LDA run on RuN₃O₃Br in P6₃mc, #186 (remark: doubtful: it includes the strain energy of another functional's geometry) finished: formation enthalpy = -0.4 eV atom⁻¹
r2SCAN run on ordered Ti₂GaSn₂.₅Ge₀.₅ in Cm, #8 finished: formation enthalpy = -0.2 eV atom⁻¹
HSEsol run on Ga₆InSb₇ in R3, #146 finished: computed smallest valence-to-conduction band gap at the same k-point = 0.547 eV, hole effective mass m_h* harmonically averaged over directions = 0.066 m0
PBEsol+DMFT run on Ni₂Pd₂CoMn in P2/m, #10 finished: maximum dynamically screened moment of a d shell in the paramagnetic state = 3.623 μB, maximum short-time (τ = 0) d-shell moment = 3.768 μB
HSE06+D3(BJ) run on C₃H₅I₅NNb in Pna2₁, #33 (remark: without LO-TO splitting) finished: highest phonon wavenumber at q = 0 (without LO–TO splitting) = 3155 cm-1
PBEsol run on AuNi₂Hf₂ in P4/mbm, #127, -3% biaxial strain in the (100) plane finished: volume = 15 Å³/atom
PBEsol run on GaAl₅N₅As in P1, #1, +1.2% biaxial strain in the (001) plane finished: volume = 12 Å³/atom
SevenNet-0 (machine-learned potential) run on Ga₅InN₃As₃ in Pmm2, #25 finished: θ_D^el = 262.2 K
r2SCAN run on ordered In₂.₅Ga₀.₅N₂Sb in Pmm2, #25 finished: computed energy band gap = 0.0 eV
MS-B86bl run on MoCaF₆ in R3̄m, #166 finished: D(E) averaged from about 0.2 eV below to about 0.2 eV above E_F = 0.690 states/eV per atom, near-E_F spin polarization = 100 %, max. atomic spin moment m_s = 1.738 μB
PBEsol run on Al₂In₃N₂As₃ in R3m, #160 finished: D(E) averaged from about 0.2 eV below to about 0.2 eV above E_F = 0.077 states/eV per atom
optB88-vdW run on SnCrRbSe₄ in P1, #1 finished: magnetic moment per atom = 0.4 μB per atom
r2SCAN+rVV10 run on Mo2S2SeTe, sheet, +0.8% biaxial strain in its plane (remark: doubtful) finished: EA = 4.5 eV
WC run on ordered Cs₀.₅K₀.₅CaP in P4mm, #99 finished: hole effective mass m_h* harmonically averaged over directions = 0.758 m0
r2SCAN run on Pd2AuGa in P42/mmc finished: volume = 15 Å³/atom
PET-OMat-S (machine-learned potential) run on Ag₃Co₃W₂ in Amm2, #38 (remark: without LO-TO splitting) finished: highest phonon wavenumber at q = 0 (without LO–TO splitting) = 254 cm-1
r2SCAN+D3(BJ) run on sulphur dioxide in Aea2, #41, at 2 GPa finished: average electron effective mass = 1.91 m0
r2SCAN run on PtGaAlCu₆O₈ in F4̄3m, #216 finished: formation enthalpy = -0.9 eV atom⁻¹
PBEsol+DMFT run on PdCuNa₂K₂S₄ in Cm, #8 finished: maximum dynamically screened moment of a d shell in the paramagnetic state = 0.067 μB, maximum short-time (τ = 0) d-shell moment = 0.790 μB, m*/m_band = 1.041
MACE-MPA-0 (machine-learned potential) run on spinel trinickel tetrasulfide, at 12 GPa finished: volume = 14 Å³/atom; vs measured: Ni3S4 (Fd-3m) at ambient pressure: volume 15.10 Å³/atom (diffraction)
HSE06 run on Zn₂SnCdTe₄ in Fmm2, #42 (remark: doubtful: it includes the strain energy of another functional's geometry) finished: energy relative to the ordered I4̄ structure = 14.39 meV per atom
SevenNet-l3i5 (machine-learned potential) run on Cu₃SrO₄ in Pm3̄n, #223 (remark: without LO-TO splitting) finished: highest phonon wavenumber at q = 0 (without LO–TO splitting) = 522 cm-1
MACE-MPA-0 (machine-learned potential) run on AuK₅P₂ in R3̄m, #166 finished: bulk modulus B = 21 GPa
SevenNet-l3i5 (machine-learned potential) run on Ni₂TaCd in P4/mmm, #123 finished: stiffness matrix element C44 = 30.67 GPa, ν (Hill average) = 0.411, v_L (polycrystal) = 3.679 km/s, v_t (polycrystal) = 1.430 km/s, θ_D^el = 195.0 K